Calculated properties

Crystal  Symmetry  System  Functional  Remark  Theoretical band gap [eV]  observed
CaZn2P2  P-3m1  -  WC  -  0.73  -
Li2SrNb2O7  I4/mmm, no. 139  -  HSE06@PBE  -  3.53  -
ZrSiTe  P4/nmm, no. 129  -  HSE06  -  0.00  -
NaAuCl2  Amm2, no. 38  at 3 GPa  LDA  -  0.00  -
WVSe2Te2  P-6m2  -  r²SCAN  -  0.00  -
AlB3N4  P3m1, no. 156  -  HSE06  -  4.87  -
Pb2RuNbO6  P4/mcc, no. 124  -  PBEsol  -  0.00  -
La2ScAlO6  C2/m  -1.5% biaxial strain in the (100) plane  HSE06  -  5.66  -
orthorhombic MgSiN2  Pna21  -  LDA  -  4.21  band gap = 5.6 eV (wurtzite-type superstructure, orthorhombic, powder, X-ray absorption and emission spectroscopy)
β-SbO2  C2/c, no. 15  -  PBE+D3  -  2.35  SbO2 (phase not stated): optical gap = 2.95 eV (UV spectroscopy)
WMoCu3Al3  Pmm2  +1.6% uniaxial strain along [100]  LDA  -  0.00  -
InGaS2  -  sheet, +3% uniaxial strain in its plane, at right angles to a shortest lattice vector  PBE+D3(BJ)  -  1.75  -
Sn3CGe2  P3m1, no. 156  -  revTPSS  -  0.00  -
C49 TiSi2  Cmcm, no. 63  -0.75% biaxial strain in the (001) plane  PBE  -  0.00  unstrained TiSi2 (C49, Cmcm): band gap = 0 eV (metallic, no gap)
Cr2IBr5  -  isolated sheet, +2% biaxial strain in its plane  PBE  -  1.48  -
hexagonal ZnTe  P6_3mc, no. 186  -  PBE  -  1.40  ZnTe (P63mc): band gap = 2.3 eV (nanostructure, micro-photoluminescence of single nanowires at room temperature)
rhombohedral perovskite KNbO3  -  -  GW (G0W0 from LDA)  -  3.59  -
SiGeO4  P21  -  revPBE  -  4.49  -
Ga4P2AsSb  Pmm2, no. 25  +2% biaxial strain in the (100) plane  r²SCAN0  -  1.56  -
Li4GeS3O  Cmc2_1, no. 36  -  HSE06@PBE  -  2.86  -
TaNbS2Te2  -  isolated sheet  PW91  -  0.00  -
Ge7Si  P3m1, no. 156  -  B3PW91  -  0.96  -
CrW3C2N2  Fmm2, no. 42  +2.4% biaxial strain in the (001) plane  WC  -  0.00  -
Cd2STe  P3m1, no. 156  -0.5% uniaxial strain along [11-20]  AM05  doubtful: so small a gap may close between the k-points  0.03  -